Calculated properties

compound, symmetry, case, theory, remark, result, experiment
Sr2Pt5Zn5, "Amm2, #38", -, DFT (PBEsol), -, volume 17.9 Å³/atom, -
ZrVSiGe, "Pmm2, #25", under 7.5 GPa, DFT (PBEsol), -, volume 15.2 Å³/atom, -
Ba3CrO5, "I4/mcm, #140", -, r2SCAN meta-GGA, -, largest spin moment on one atom 1.810 μB, -
Ta2SbAsS10, "Pm, #6", under 10 GPa, optB86b-vdW, -, density of states within about 0.4 eV of the Fermi level 0.279 states/eV per atom, -
CdZn4S5, R3m, "+2% uniaxial strain along [0001], other dimensions held", DFT (PBEsol), -, theoretical band gap 1.40 eV, "CdZn4S5 (alloy, F-43m): band gap 3.25 eV (film, 190 nm, optical absorption)"
Pt2MnGa, Fm-3m, -, DFT (PBEsol), -, lattice constant a 6.134 Å; density 14.81 g/cm³; mean distance to the nearest neighbour 2.656 Å, "a = 6.16 Å (L21, 298 K)"
Hf3ZrN4, "Cmmm, #65", -1.5% (001) biaxial strain, DFT (PBEsol), -, lattice constant a 6.279 Å; lattice constant b 8.880 Å; lattice constant c 3.221 Å; density 12.63 g/cm³; mean distance to the nearest neighbour 2.213 Å; shortest distance from N to its first shell of neighbours 2.192 Å, -
cubic perovskite CsCaF3, Pm-3m, -, DFT (PBEsol), -, energy of formation -3.47 eV/atom, -
MgCd2ZnO4, P3m1, -, revPBE, -, volume 15.1 Å³/atom, -
Sr2SnTiO6, "I4/m, #87", -, MACE-MPA-0 (machine-learned potential), without LO-TO splitting, top optical phonon 743 cm-1, -
CoFe, "Cmmm, #65", under 8 GPa, DFT (PBEsol), -, net moment 2.10 μB/atom, CoFe (Pm-3m) at ambient pressure: saturation moment per atom 2.5 μB (0 K)
MoCrGe2S2, P2/m, -3% biaxial strain in the (001) plane, DFT (PBEsol), -, "density of states within about 0.4 eV of the Fermi level 0.603 states/eV per atom; largest spin moment on one atom 1.288 μB; energy relative to the unstrained cell 12.80 meV/atom; mean in-plane stress, positive in tension -4.096 GPa", -
HgGeSe2, Pmn21, "+2.4% biaxial strain in the (001) plane, other dimensions held", PET-MAD-S 1.6+D3(BJ) (machine-learned potential), doubtful: it relaxed to a cell whose proportions differ from the given one's by over 8%, "energy relative to the unstrained cell 5.540 meV/atom; mean in-plane stress, positive in tension 1.400 GPa", -
Cu2SSe, "P3m1, #156", -, revPBE, -, density of states within about 0.4 eV of the Fermi level 0.351 states/eV per atom, -
InP, -, +2% (001) biaxial strain, SCAN, -, hole mass (harmonic mean over directions) 0.105 m_e, "unstrained InP (sphalerite, F-43m): hole mass 0.4 m_e"
Sr2CdGaBi4, I-4m2, -, LAK, doubtful: it includes the strain energy of another functional's geometry, energy of formation -0.38 eV/atom, -
C, "R-3m, #166", +1.6% (0001) biaxial strain, DFT-LDA, -, lowest optical phonon at the zone centre (negative if imaginary) 32.38 cm⁻¹, -
W7Mo, C2/m, +1.2% biaxial strain in the (001) plane, GFN1-xTB (tight binding), -, volume 17.5 Å³/atom, -
WMo2Si6, C222, +1.5% biaxial strain in the (010) plane, DFT (PBEsol), -, lattice constant a 4.648 Å; lattice constant b 7.872 Å; lattice constant c 6.680 Å; density 7.396 g/cm³; mean distance to the nearest neighbour 2.581 Å; shortest distance from W to its first shell of neighbours 2.606 Å, -
In2Ga2S3Se, "P3m1, #156", -, PBE+D3(BJ), -, mean electron mass 0.15 m_e, -
Al3NP2, "C222, #21", under uniaxial strain of +1% in the [100] direction, MACE-MPA-0 (machine-learned potential), -, volume 16.7 Å³/atom, -
TaSiGe2, "P-4m2, #115", -, DFT (PBEsol), -, density of states within about 0.2 eV of the Fermi level 0.769 states/eV per atom; mean Fermi velocity 3.459 10⁵ m/s, -
WMoSe4, "P-6m2, #187", -, DFT-LDA, -, volume 19.4 Å³/atom, -
cubic CdS, "F-43m, #216", -, rSCAN, without LO-TO splitting, top optical phonon 229 cm-1, "CdS (F-43m): highest zone-centre phonon 246 cm⁻¹ (film, 4.1 nm, 100 K, in situ resonant Raman)"
Ti2SSe3, "P3m1, #156", -, PBE+D3(BJ), -, density of states within about 0.2 eV of the Fermi level 0.291 states/eV per atom, -
SbBN2, "Pmmn, #59", under 1.5 GPa, rev-vdW-DF2, -, volume 11.4 Å³/atom, -
RbI, "Fm-3m, #225", cell parameters taken from RbBr, revPBE, -, mean electronic relative permittivity 2.829; long-wavelength refractive index (mean over directions) 1.682; birefringence (extraordinary less ordinary index) 0.000, "unstrained RbI (Fm-3m): refractive index 1.68 (at 580 nm); unstrained RbI (rocksalt, Fm-3m): electronic permittivity 2.59 (long-wavelength electronic)"
Nb4MnC2S4, "P2/m, #10", -, DFT (PBEsol), -, density of states within about 0.4 eV of the Fermi level 0.448 states/eV per atom; spin polarisation near the Fermi level -12.19 %; largest spin moment on one atom 1.566 μB, -
LiFe6Ga4, "R-3m, #166", "(0001) biaxial strain, ε∥ = -4.5%, ε⊥ = 0", DFT (PBEsol), -, "density of states within about 0.4 eV of the Fermi level 0.565 states/eV per atom; spin polarisation near the Fermi level -14.33 %; largest spin moment on one atom 1.836 μB; mean in-plane stress, positive in tension -24.48 GPa", -
LiMnVF6, "P4_2nm, #102", -, r2SCAN meta-GGA, -, lattice constant a 4.694 Å; lattice constant c 9.359 Å; density 3.652 g/cm³; mean distance to the nearest neighbour 1.970 Å; shortest distance from Li to its first shell of neighbours 2.011 Å; longest distance from Li to its first shell of neighbours 2.072 Å, "a = 4.735, c = 9.41 Å (293 K, diffraction); LiMnVF6 (trigonal, LiMnGaF6 type, P321): density 3.705 g/cm³ (X-ray density)"
Al3Sb2Bi, I-4m2, -, PET-OMat-S (machine-learned potential), -, elastic constant C44 34.16 GPa, -
BiInSeTe2, -, 2D slab, DFT (PBE), doubtful, ionization energy 5.56 eV, -